compound & symmetry & case & experiment & functional & remark & result \\
\hline
V$_4$RhAu$_3$ & No. 139 & cell parameters taken from Ta$_4$RhAu$_3$ & - & r2SCAN meta-GGA & - & spin polarization near the Fermi level 32.82 %; maximum site-projected spin moment 1.902 μB \\
Heusler NbCo2Al & Fm-3m & +1.6% biaxial strain in the (001) plane, other dimensions held & - & DFT (PBEsol) & - & lowest zone-center optical phonon frequency (negative if imaginary) 197.9 cm^-1 \\
Co5Pt & Cmmm & - & - & SevenNet-0 (machine-learned potential) & - & bulk elastic modulus 215 GPa \\
CaYIr$_4$ & No. 216 & biaxially strained by +1% in the (001) plane & - & PET-OMat-S (machine-learned potential) & without LO-TO splitting & highest optical phonon frequency at Γ 221 cm^-1 \\
Ca$_2$AgAu & No. 38 & - & - & HSE06 hybrid DFT & - & near-Fermi-level density of states (DOS, window half-width ≈ 0.2 eV) 0.471 states/eV per atom; mean carrier speed at the Fermi energy 6.283 10⁵ m/s \\
Sn$_3$Se$_4$Te$_2$ & No. 164 & - & - & r²SCAN+rVV10 & without LO-TO splitting & highest optical phonon frequency at Γ 243 cm^-1 \\
BaSiCl$_5$F & No. 107 & - & - & PET-MAD-S 1.6+D3(BJ) (machine-learned potential) & - & mean atomic volume 32 Å^3/atom \\
dibarium stannate (Ba$_2$SnO$_4$) & No. 55 & - & Ba2SnO4 (I4/mmm): volume = 16.17 Å³/atom (diffraction) & r2SCAN meta-GGA & - & mean atomic volume 17 Å^3/atom \\
alpha-V2O5 & Pmmn & +1.5% biaxial strain in the (100) plane & unstrained V2O5 (Pmmn): smallest direct gap = 2.3 eV (powder, diffuse reflectance) & DFT-LDA & - & calculated smallest direct gap 2.112 eV \\
ScAuO2 & P63/mmc & -0.5% biaxial strain in the (0001) plane & - & DFT-LDA & - & calculated band gap E$_g$ 1.8 eV \\
InAlBP3 & Pmn21 & - & - & DFT (PBEsol) & - & E$_{form}$ -0.2 eV atom⁻¹ \\
TaTiPd$_4$Zn$_2$ & No. 65 & - & - & DFT (PBEsol) & doubtful: it relaxed to a cell whose proportions differ from the given one's by over 8% & near-Fermi-level density of states (DOS, window half-width ≈ 0.4 eV) 0.713 states/eV per atom; spin polarization near the Fermi level 10.37 %; G$_H$ 50.64 GPa; E$_{VRH}$ 139.6 GPa; Γ-point frequency of the computational cell's topmost phonon branch 246.3 cm^-1; maximum site-projected spin moment 0.312 μB \\
Ag3Cu & P63/mmc & - & - & DFT (PBEsol) & - & electron-phonon resistivity at 300 K 3 μΩ cm \\
Sr2PdPtGe6 & Amm2 & - & - & r²SCAN+SOC & doubtful: it includes the strain energy of another functional's geometry & E$_{form}$ -0.6 eV atom⁻¹ \\
Hg4BeS4Se & R3m & - & - & DFT (PBEsol) & - & bulk elastic modulus 61 GPa \\
Ag3TiF7 & R3m & -2% uniaxial strain along [11-20] & - & r2SCAN meta-GGA & - & static ε$_r$ 9 \\
HfNbNi & Ima2 & on the lattice of TaNbNi & - & PBEsol+DMFT & - & long-time d-shell moment in the paramagnet (maximum over sites) 0.144 μB; highest instantaneous on-site magnetic moment of the d electrons 1.757 μB; mass enhancement m*/m 1.107 \\
BaNiSn$_2$Ge & No. 107 & - & - & HISS & - & mean atomic volume 23 Å^3/atom \\
YGaO$_3$ & No. 54 & - & - & r²SCAN+D3(BJ)-ATM & - & E$_{form}$ -3.0 eV atom⁻¹ \\
rhombohedral dibismuth tritelluride & No. 166 & under uniaxial strain of +1.5% in the [11-20] direction & - & rVV10 & - & lowest zone-center optical phonon frequency (negative if imaginary) 37.81 cm^-1 \\
Au$_5$AgZn & No. 123 & - & - & PET-OMAD-S (machine-learned potential) & - & mean atomic volume 17 Å^3/atom \\
SrO2 & Immm & on the lattice of CaO2 & - & HSE06 hybrid DFT & - & average nearest-neighbor distance 1.763 Å; average distance from the Sr site to its 8 nearest neighbors 2.410 Å \\
Ba$_5$CaSr$_3$Mg$_3$ & No. 35 & - & - & PET-MAD-S 1.6 (machine-learned potential) & - & G$_H$ 7.74 GPa; E$_{VRH}$ 18.79 GPa; Γ-point frequency of the computational cell's topmost phonon branch 159.0 cm^-1; Ba$_2$SrMg–Ca$_2$SrMg mixing energy (P4/mmm endmembers as reference) 7.340 meV atom⁻¹; ν$_{VRH}$ 0.214; longitudinal sound velocity v$_l$ (polycrystalline) 2.678 km s⁻¹ \\
PbSn3S4 & Cmmm & - & - & DFT (PBEsol) & - & lowest zone-center optical phonon frequency (negative if imaginary) -78.11 cm^-1 \\
HgPAs & No. 160 & - & - & PET-OMat-S (machine-learned potential) & doubtful: it relaxed to a cell whose proportions differ from the given one's by over 8% & lowest zone-center optical phonon frequency (negative if imaginary) 14.59 cm^-1 \\
Pb2TeSe6 & C2/m & - & - & HSE06 hybrid DFT & doubtful & near-Fermi-level density of states (DOS, window half-width ≈ 0.2 eV) 0.077 states/eV per atom \\
Hg$_2$SiSeS$_3$ & No. 1 & - & - & DD-r²SCANH & - & calculated smallest direct gap 2.348 eV \\
CoPtSi$_4$ & No. 166 & - & - & DFT (PBEsol) & - & basal-plane resistivity scaling figure of merit (ρ$_{0λ}$) 15.74 10⁻¹⁶ Ω m²; ρλ along the c-axis 20.98 10⁻¹⁶ Ω m²; ν$_{VRH}$ 0.364; longitudinal sound velocity v$_l$ (polycrystalline) 5.882 km s⁻¹; transverse sound velocity v$_t$ of the polycrystalline aggregate 2.722 km s⁻¹; Debye characteristic temperature from elastic data 377.8 K \\
La2Se3 & C2/m & on the lattice of Y2Se3 & unstrained La2Se3 (I-43d): band gap = 2.3 eV & HSE06 hybrid DFT & - & calculated band gap E$_g$ 1.9 eV \\
Ba$_2$Sr$_2$Cd$_4$Si$_3$Ge & No. 107 & - & - & DFT-LDA & - & mean atomic volume 25 Å^3/atom \\
Be$_2$Zn$_5$S$_4$Se$_3$ & No. 160 & - & - & PET-OMAD-S (machine-learned potential) & without LO-TO splitting & highest optical phonon frequency at Γ 592 cm^-1 \\
LaCu2Ga3 & P6/mmm & -1.6% biaxial strain in the (10-10) plane & - & r2SCAN meta-GGA & - & lowest zone-center optical phonon frequency (negative if imaginary) 87.94 cm^-1 \\